Calculated properties

Within r2SCANh, Sr32Ge7RuN32 [C2] is found to have a volume of 18.1 Å3/atom. MgTi(BO3)2 [R-3] was studied in r2SCAN, where its volume equals 9.1 Å3/atom. Within r2SCAN+U, Ni2TiSi2O8 [P21/c] is found to have a volume of 10.8 Å3/atom. GeSb2O6 [P312] was studied in r2SCAN+D4, where its volume equals 12.2 Å3/atom. Within r2SCAN, TlBaF5 [R-3] is found to have a volume of 15.9 Å3/atom. Sr5NiCu4 [Cmcm] was studied in r2SCAN, where its volume equals 27.8 Å3/atom. Cu(N2)(AsF6) [P212121] was studied in r2SCAN+rVV10, where its volume equals 13.6 Å3/atom. Within r2SCAN, zinc aluminum sulfide [I-4] is found to have a volume of 20.8 Å3/atom. In experiments on ZnAl2S4 (Fd-3m), the volume is 17.88 Å³/atom (diffraction). K2TiAs2 [Ibam] was studied in r2SCAN+rVV10, where its volume equals 30.7 Å3/atom. Within r2SCAN, NaLi6V8B18F2 [P3m1] is found to have a volume of 9.6 Å3/atom. LiSn4Se8 [R-3m] was studied in r2SCAN, where its volume equals 25.9 Å3/atom. Pd6Pt3AsTe17 [P3m1] was studied in r2SCAN, where its volume equals 24.8 Å3/atom.